Calculated properties

Within GGA-PBE, an atomically thin sheet of SnS2 is found to have a computed E_gap of 1.6 eV.

ZrSiC2 (space group P63mc) (-2.25% uniaxial strain along [0001]) was studied in HSE06@PBE, where its computed E_gap equals 1.7 eV.

Within PBE0@PBE, CaBi2O4 (space group Fd-3m) is found to have a computed E_gap of 3.4 eV.

Within HSE06@PBE, Ta2O5 (space group Cmmm) (+1.6% axial strain in the [100] direction) is found to have a computed E_gap of 3.9 eV. When unstrained Ta2O5 (orthorhombic) is measured, the band gap is 4.1 eV.

CdZn3O4 (space group Cm) was studied in PW91, where its computed E_gap equals 0.4 eV. Measurements on CdZn3O4 (alloy, P63mc) find a band gap of 2.46 eV (film, near-band-edge luminescence).

Within MS2, HfTi3O8 (space group C2/m) ((100)-plane biaxial strain: +4.5%) is found to have a computed E_gap of 2.2 eV.

Within LDA, Cu5NiSn2 (space group Pmm2) (+2.4% uniaxial strain along [001], other dimensions held) is found to have a computed E_gap of 0.0 eV.

LuGaO3 (space group P63/mmc) (-3.6% axial strain in the [1-100] direction) was studied in PBE0@PBE, where its computed E_gap equals 5.3 eV.